DFT results

| Compound | Symmetry | expt. | Functional | Remark | Formation enthalpy [eV atom⁻¹] |
|---|---|---|---|---|---|
| TiZrCa2O6 | #160 | - | revTPSS | doubtful: it includes the strain energy of another functional's geometry | -3.2 |
| MoWSe2Te2 | #156 | - | PBE+D3(BJ) | - | -0.4 |
| NbHfSiGe | #47 | - | rSCAN | doubtful: it includes the strain energy of another functional's geometry | -0.3 |
| TlGeBrI2 | #8 | - | DFT (PBEsol) | - | -0.6 |
| Zn3CSe | #156 | - | MACE-MPA-0 (machine-learned potential) | - | 0.3 |
| Pd2Ge | #194 | - | PET-OMat-S (machine-learned potential) | - | -0.4 |
| TiMoSi2 | #166 | - | DFT (PBEsol) | - | -0.2 |
| TiMgO3 | #160 | TiMgO3 (R-3): formation enthalpy = -1570 kJ/mol (298 K, Kubaschewski's thermochemical tables) | DFT (PBEsol) | - | -2.8 |
| ZrHfO4 | #113 | - | DFT (PBE) | - | -3.5 |
| Ti2ZrHfSe8 | #156 | - | rev-vdW-DF2 | - | -1.2 |
| Sn2GeSiO8 | #5 | - | MACE-MPA-0+D3(BJ) (machine-learned potential) | - | -2.0 |
| Pt2ThGe2 | #129 | - | SevenNet-0 (machine-learned potential) | - | -0.9 |
| Ti3W3Al2C4 | P3m1 | - | TPSS | doubtful: it includes the strain energy of another functional's geometry | -0.6 |
| Al4GaP7N12 | P3m1 | - | PET-OMat-S (machine-learned potential) | - | -0.1 |
| Nd4Fe10ZnGe3 | R-3m | - | DFT (PBE) | - | -0.1 |
| SnHfCa2O6 | #123 | - | DFT (PBEsol) | - | -2.8 |
| PbGe3 | #8 | - | DFT (PBEsol) | - | 0.2 |
| WMoNi6 | P-6m2 | - | AM05 | doubtful: it includes the strain energy of another functional's geometry | 0.0 |
| RuSrN2 | #129 | - | optB88-vdW | - | -0.4 |
| InGaB2As4 | #123 | - | PET-OMAD-S (machine-learned potential) | - | 0.7 |
| PbHgGd | #194 | - | r2SCAN meta-GGA | doubtful: it includes the strain energy of another functional's geometry | -0.4 |
| CdMn5Se | #123 | - | PET-OMat-S (machine-learned potential) | - | 0.3 |
| Ga3InP3As | #156 | - | DFT-LDA | - | -0.3 |
| TaTi2Hf2N5 | #44 | - | DFT (PBEsol) | - | -1.7 |